First-principles data

CdTe (Fm-3m), on the lattice of MnTe
functional: HSE06
calculated band gap: 0.0 eV
experiment: unstrained CdTe (F-43m): band gap = 1.56 eV (0 K)

BaS (P63/mmc), +2.4% uniaxial strain along [1-100]
functional: PBEsol
calculated band gap: 2.2 eV
experiment: unstrained BaS (Fm-3m): band gap = 3.81 eV (an indirect gap, at an unstated temperature)

Cd3MgTe4 (Cmmm)
functional: PBE+D4
calculated band gap: 0.0 eV

In6TeS5, isolated sheet, +1.5% uniaxial strain along a shortest lattice vector, other dimensions held
functional: HSE06@PBE
calculated band gap: 2.5 eV

Cd3Zn3S5Se (Cm)
functional: PBE0@PBE
calculated band gap: 3.1 eV

SiO2 (C2/c), +0.8% biaxial strain in the (010) plane
functional: HSE06
calculated band gap: 7.3 eV
experiment: unstrained SiO2 (quartz, P3121): band gap = 9.0 eV (approximate)

MgO
functional: r²SCAN
calculated band gap: 5.5 eV
experiment: band gap = 8.0 eV (NaCl type)

tetragonal BaFe2As2 (I4/mmm), -0.8% uniaxial strain along [001]
functional: PBEsol
calculated band gap: 0.0 eV
experiment: unstrained BaFe2As2 (phase not stated): band gap = 0 eV (a metal, no gap)